First-principles data

rhombohedral TiAlO3 (R3m, no. 160)
functional: LDA
largest local magnetic moment (spin contribution): 0.761 μ_B

C$_{4}$H$_{12}$Br$_{4}$FeP (F-43m), -1% (001) biaxial strain
functional: TASK
largest local magnetic moment (spin contribution): 3.989 μ_B

Ge$_{2}$Cu$_{3}$ZnO$_{6}$ (P4mm), in the unit cell of Ge$_{2}$Sn$_{3}$ZnO$_{6}$
functional: HSE
remark: doubtful
largest local magnetic moment (spin contribution): 0.760 μ_B

EuAgTeF (P4/nmm)
functional: B3PW91
largest local magnetic moment (spin contribution): 6.714 μ_B

HgMn$_{6}$S$_{7}$ (I-4m2)
functional: LAK
largest local magnetic moment (spin contribution): 4.491 μ_B

VSe (Cmcm), [010] axis strained uniaxially by +3%
functional: HSE
largest local magnetic moment (spin contribution): 2.512 μ_B

CmO$_{2}$ (Fm-3m)
functional: rMS-RPBEl
largest local magnetic moment (spin contribution): 6.276 μ_B

VAg3 (I4/mmm)
functional: r²SCAN
remark: not the ground state
largest local magnetic moment (spin contribution): 2.866 μ_B

Sr$_{4}$CrFeO$_{6}$ (C2/m)
functional: r2SCANh
largest local magnetic moment (spin contribution): 3.545 μ_B

K$_{3}$CeP$_{2}$S$_{8}$ (P2$_{1}$/c)
functional: HSE
largest local magnetic moment (spin contribution): 0.978 μ_B

ZnMnAsO (P4/nmm), spins up-down-up-down
functional: GGA-PBEsol
largest local magnetic moment (spin contribution): 3.739 μ_B
energy relative to the ferromagnetically initialized state: -64.34 meV per Mn atom
electronic DOS in a window of about ±0.4 eV centered on the Fermi energy: 0.392 states/eV per atom

Ba2MnB2O6 (C2/m), spins alternating (110) planes
functional: GGA-PBEsol
largest local magnetic moment (spin contribution): 4.100 μ_B
energy relative to the FM-initialized state: -14.28 meV per Mn atom

ErZr$_{2}$Ga$_{4}$ (I4/mmm)
functional: GGA-PBEsol
largest local magnetic moment (spin contribution): 2.540 μ_B

NiWO4 (P2/c)
functional: GGA-PBEsol
remark: not the ground state
largest local magnetic moment (spin contribution): 1.528 μ_B
measured: ordered moment = 2.25 μB (for Ni, by neutron diffraction, on a single crystal)

RuTiTaO$_{6}$ (P4$_{2}$nm)
functional: HSE
largest local magnetic moment (spin contribution): 0.856 μ_B

NbVF$_{6}$ (I4/mmm), +2% (110) biaxial strain
functional: HSE
largest local magnetic moment (spin contribution): 2.644 μ_B

MnS$_{6}$F$_{2}$ (C2/m)
functional: HSE
largest local magnetic moment (spin contribution): 4.263 μ_B

VOCl, sheet, +2.4% biaxial strain in its plane
functional: HSE
largest local magnetic moment (spin contribution): 1.874 μ_B

Sr$_{2}$CrTaO$_{6}$ (I4/m)
functional: r²SCAN
remark: not the ground state
largest local magnetic moment (spin contribution): 2.773 μ_B
median optical transition energy: 7.470 eV

CsOsF6 (R-3m), +0.5% uniaxial strain along [1-100]
functional: AM05
largest local magnetic moment (spin contribution): 1.954 μ_B
E$_{strained}$ − E$_{unstrained}$: 0.017 meV per atom
uniaxial stress (tension positive): 0.083 GPa

MnZnF$_{4}$ (C2/c)
functional: SOGGA11
largest local magnetic moment (spin contribution): 4.662 μ_B

CoPt$_{3}$ (P4/nmm)
functional: LDA
remark: doubtful
largest local magnetic moment (spin contribution): 1.758 μ_B
measured: CoPt3 (Pm-3m): ordered moment = 1.64 μB (for Co, polarized neutron diffraction)

C$_{14}$H$_{24}$CoN$_{2}$O$_{15}$P$_{4}$ (C2/c)
functional: SCAN0
remark: doubtful: the run may have ended in a false, metastable or unconverged electronic or spin state
largest local magnetic moment (spin contribution): 0.952 μ_B

MnReIr8 (P4/m), spins up-up-down
functional: BLYP
largest local magnetic moment (spin contribution): 3.086 μ_B

T-phase BiFeO$_{3}$, [100] axis strained uniaxially by +3%
functional: DSH
largest local magnetic moment (spin contribution): 4.303 μ_B
measured: unstrained BiFeO3 (rhombohedrally distorted perovskite, R3c): ordered moment = 4.11 μB (single crystal, for Fe)

Rb2UF6 (P-62m)
functional: HISS
largest local magnetic moment (spin contribution): 1.710 μ_B

GdKSe$_{2}$ (R-3m), in the unit cell of GdTlSe$_{2}$
functional: HSE
largest local magnetic moment (spin contribution): 6.873 μ_B

BaNiTe$_{2}$O$_{8}$ (R-3), collinear up-up-down state
functional: r²SCAN
largest local magnetic moment (spin contribution): 1.628 μ_B
energy relative to the FM-initialized state: 0.818 meV per Ni atom

AuNiF$_{6}$ (R-3)
functional: HSE
largest local magnetic moment (spin contribution): 1.708 μ_B

FeSO$_{4}$ (C2/c), in the unit cell of CuSO$_{4}$
functional: GGA-PBEsol
largest local magnetic moment (spin contribution): 3.572 μ_B
measured: unstrained FeSO4 (CrVO4 type, Cmcm): ordered moment = 4.1 μB (for Fe)

Ba$_{2}$VO$_{3}$H (Immm)
functional: r2SCAN+rVV10
largest local magnetic moment (spin contribution): 1.476 μ_B

SnMn$_{3}$STe$_{3}$ (P3m1)
functional: GGA-PBEsol
largest local magnetic moment (spin contribution): 4.313 μ_B